Q: What does hybrid DFT (HSE06) give for the (110) surface of NaI (space group Fm-3m) (4.5 Å film)?
A: The theoretical smallest direct gap is 4.431 eV.
In experiments on bulk NaI (rock salt, Fm-3m), the band gap is 5.9 eV (mostly low-temperature values).

Task: estimate the hybrid DFT (HSE06) result for the (110) surface of anatase TiO2 (space group I41/amd) (6.7 Å film).
Answer: theoretical smallest direct gap 3.623 eV
When bulk TiO2 (anatase, I41/amd) is measured, the smallest direct gap is 3.5 eV.

Q: What does DFT (PBEsol) give for the (110) face of Mg₃Zn₂O₅ (space group I4/mmm) (6.4 Å thick layer)?
A: The theoretical smallest direct gap is 2.378 eV.

Task: estimate the r2SCAN+D3(BJ) result for a two-dimensional structure of 6R-PbI₂ (space group R3̄m) (2-layer stack).
Answer: theoretical smallest direct gap 2.901 eV
As measured, PbI2 (P63mc) has an optical gap of 2.58 eV (nanostructure, 3 layers, 3 nm, 4 K, exciton photoluminescence peak wavelength).

Q: What does PBE0@PBE give for chalcopyrite AgGaSe2 (space group I-42d)?
A: The theoretical smallest direct gap is 1.961 eV.
Experiment gives it a band gap of 1.8 eV.

Q: What does DFT (PBE) give for AuCuI₂ (space group P3m1)?
A: The theoretical smallest direct gap is 0.285 eV.

Q: What does DFT (r2SCAN) give for the (010) face of ZrGeO₄ (space group Cmmm) (6.7 Å thick layer)?
A: The theoretical smallest direct gap is 2.418 eV.

Task: estimate the HSEsol result for Sn2PtS3Se3 (space group Cm).
Answer: theoretical smallest direct gap 1.562 eV

Q: What does DFT (PBEsol) give for In₂AlPAs₂ (space group Imm2)?
A: The theoretical smallest direct gap is 0.530 eV.

Q: What does PBE0@PBE give for the (110) face of 3C-GaP (5.8 Å thick layer)?
A: The theoretical smallest direct gap is 2.224 eV.
Experimentally, bulk GaP (F-43m) has a smallest direct gap of 2.78 eV (298 K, at zone centre).

Q: What does PBE0@PBE give for the (0001) face of akimotoite (MgSiO₃) (space group R3̄) (9.2 Å thick layer)?
A: The theoretical smallest direct gap is 6.360 eV.
Measurements on bulk MgSiO3 (enstatite, Pbca) find a band gap of 8.8 eV (300 K, normal-incidence specular reflectance).

Q: What does DFT (PBEsol) give for the (112̄0) face of SnGeTe₂ (space group R3m) (4.3 Å thick layer)?
A: The theoretical smallest direct gap is 0.577 eV.

Q: What does DFT (PBEsol) give for the (001) face of low cristobalite (SiO₂) (8.8 Å thick layer)?
A: The theoretical smallest direct gap is 3.651 eV.
Measurements on bulk SiO2 (P42/mnm) find an optical gap of 8.75 eV (single crystal, 290 K, optical absorption threshold).

Task: estimate the PBE0 result for 4H-ZnS (space group P63mc).
Answer: theoretical smallest direct gap 4.206 eV
In the lab, it shows a band gap of 3.85 eV (4H).

Task: estimate the HSE06@PBE result for a sheet of Hf2ZrSe6 (space group C2/m) (2 layers).
Answer: theoretical smallest direct gap 1.339 eV

Q: What does PBE+D3(BJ) give for a two-dimensional structure of HfZrS₂Se₂ (space group Cm) (2-layer stack)?
A: The theoretical smallest direct gap is 0.548 eV.